Simulation summary

DFT (PBEsol) predicts that Al4NP2As (space group Pmm2) has a heat of formation of -0.56 eV/atom.
PBEsol+DMFT predicts that ScMn2Al5 (space group I4/mmm) (+1.6% biaxial strain in the (001) plane, other dimensions held) has a largest lasting magnetic moment of any d shell in the paramagnetic regime of 2.744 μ_B and a maximum instantaneous local moment of a d shell of 3.103 μ_B.
WC+SOC gives Cs2MoF6 (space group P-3m1) a magnetic moment of 0.22 μB per atom.
DFT (PBEsol) predicts that Rb2HfClBr5 (space group I4mm) has a one-third of the trace of the high-frequency dielectric tensor of 3.437, a polarization-averaged long-wavelength refractive index of 1.854 and a birefringence (n_e − n_o) of -0.030.
ωB97X predicts that C12H4I4Se2S4 (space group P-1) (at 2 GPa) has a theoretical VBM–CBM gap of 3.59 eV.
SCAN+rVV10 gives TaWSSe3 (space group P-3m1) (at 4 GPa) a volume per atom of 19.3 Å³ per atom.
PBEsol+D3(BJ) gives Sb2Ga2SSe5 (space group P-3m1) (+1% strain along [11-20], no Poisson relaxation) a theoretical VBM–CBM gap of 0.00 eV.
r2SCAN+D3(BJ) predicts that cinnabar-type mercury(II) selenide (at 1 GPa) has a volume per atom of 25.5 Å³ per atom. In experiments on HgSe (F-43m) at ambient pressure, the volume is 27.98 Å³/atom (diffraction).
HSE12s gives Rb3CrTe4 (space group I-43m) (-1.5% biaxial strain in the (001) plane, other dimensions held) a largest atomic spin magnetic moment of 3.265 μ_B.
BEEF-vdW gives Sr2Mg5Si3 (space group P4mm) a reflectance at 589 nm of 54.48 %, a refractive index n (λ = 589 nm) of 3.834, an extinction coefficient at 589 nm of 3.213, a refractive index n (λ = 193 nm) of 0.526 and an extinction coefficient at 193 nm of 1.733.
PET-OMat-S (machine-learned potential) predicts that LaFeIrAsP (space group C222) (remark: without LO-TO splitting) has a maximum zone-center phonon frequency (no LO-TO splitting) of 399 cm-1.
rev-vdW-DF2 gives MgCdPb2O4 (space group Pmm2) an extinction coefficient at 193 nm of 1.625.